Calculations on AuCdGaTe3 (P1) with DFT-r2SCAN yield a max. Γ phonon freq. (computed cell) of 213.6 cm^-1.
Calculations on ordered K<sub>0.5</sub>Na<sub>0.5</sub>BaBr<sub>3</sub> (R3) with DFT-r2SCAN (remark: doubtful) yield a hole eff. mass (directional harmonic avg.) of 1.655 mₑ.
With MACE-MPA-0 (machine-learned potential), we obtain for ordered Mg<sub>0.25</sub>Zn<sub>0.75</sub>Se<sub>0.25</sub>S<sub>0.25</sub>Te<sub>0.5</sub> (Pm) a bulk modulus K of 47 GPa.
With MACE-MPA-0 (machine-learned potential), we obtain for CaCuGa<sub>6</sub> (P4/mmm) (remark: without LO-TO splitting) a top zone-centre optical mode of 235 cm^-1.
With PET-OMat-S (machine-learned potential), we obtain for Sc<sub>2</sub>PN (P4/mmm) a lowest zone-center optical phonon frequency (negative if imaginary) of -221.5 cm^-1.
Calculations on Sc<sub>3</sub>Co<sub>6</sub>In<sub>2</sub>Ga (C2/m) with DFT-r2SCAN yield an E<sub>form</sub> of -0.16 eV per atom.
With DFT-r2SCAN, we obtain for HfRuCuSi<sub>2</sub> (I-4m2) (remark: without LO-TO splitting) a top zone-centre optical mode of 531 cm^-1.
Calculations on Sc<sub>2</sub>CF<sub>2</sub> (R-3m) (+1.5% biaxial strain in the (0001) plane) with r2SCAN+D3(BJ) yield an E<sub>strain</sub> of 5.639 meV atom⁻¹ and a mean biaxial stress (tension positive) of 4.559 GPa.
With DFT-r2SCAN, we obtain for BaS<sub>3</sub> (C2/m) a theoretical density of 3.887 g cm⁻³, an average nearest-neighbour interatomic distance of 2.606 Å, an a of 9.778 Å, a b-axis length of 4.705 Å, a length of lattice vector c of 4.405 Å and an interaxial angle β in the conventional cell of 100.1 deg. When BaS3 (P-421m) is measured, the density is 3.94 g/cm³ (single crystal, X-ray density, X-ray diffraction).
Calculations on Rb<sub>3</sub>SO<sub>4</sub>F (P-43m) with DFT-HSE06 (remark: without LO-TO splitting) yield a top zone-centre optical mode of 1101 cm^-1.
Calculations on LiInS<sub>2</sub> (I4/mcm) with DFT-r2SCAN yield a hole eff. mass (directional harmonic avg.) of 0.734 mₑ.
Calculations on SrInAlTe4 (P4/nbm) with DFT-r2SCAN yield a hole eff. mass (directional harmonic avg.) of 0.609 mₑ.
Calculations on SiO<sub>2</sub> (R32) (at 5 GPa) with DFT-PBEsol yield a theoretical direct band gap of 5.603 eV. In experiments on SiO2 (P42/mnm) at ambient pressure, the optical gap is 8.75 eV (single crystal, 290 K, optical absorption threshold).
Calculations on Nb2Zr4B3C (C2) with PET-OMAD-S (machine-learned potential) yield a bulk modulus K of 147 GPa.
With DFT-r2SCAN, we obtain for Sr<sub>6</sub>SbAs<sub>2</sub>Br<sub>3</sub> (C2/m) a cell volume per atom of 34.6 A^3/atom.
With DFT-HSE06, we obtain for AgAl (P4/mmm) a theoretical band gap of 0.00 eV.
With MACE-MPA-0 (machine-learned potential), we obtain for Na2B2ZrO6 (R-3m) (remark: without LO-TO splitting) a top zone-centre optical mode of 1172 cm^-1.
Calculations on Ru2RhPt (P2/m) with r2SCAN+rVV10 (remark: doubtful: the average over energy may be far from the value at the Fermi level itself, and can even change the other way) yield a DOS near E<sub>F</sub> (about ±0.2 eV) of 1.163 states/eV per atom.
With r2SCAN+rVV10, we obtain for ordered MoS<sub>0.5</sub>Se<sub>1.5</sub> (P-3m1) (on the lattice of Ti2SSe3) an average nearest-neighbour interatomic distance of 2.524 Å and a Mo-site bond length averaged over the 6 nearest neighbours of 2.543 Å.
With DFT-r2SCAN, we obtain for Ba<sub>2</sub>Ag<sub>5</sub>SbSe<sub>5</sub>S (Cm) a theoretical density of 6.323 g cm⁻³, an average nearest-neighbour interatomic distance of 2.748 Å, an a of 14.15 Å, a b-axis length of 4.351 Å, a length of lattice vector c of 11.66 Å and an interaxial angle β in the conventional cell of 94.64 deg.
With DD-RSH-CAM, we obtain for Na<sub>2</sub>LiSb (F-43m) a theoretical band gap of 1.24 eV.
Calculations on In<sub>2</sub>S<sub>2</sub>Se (R-3m) with rVV10 yield a cell volume per atom of 24.2 A^3/atom.
With PET-OMat-S+D3(BJ) (machine-learned potential), we obtain for NaInP2Se3S3 (P1) an E<sub>form</sub> of -0.52 eV per atom.
Calculations on SrPbSe<sub>2</sub> (P4/mmm) with DFT-PBEsol yield an electron effective mass of 0.13 mₑ.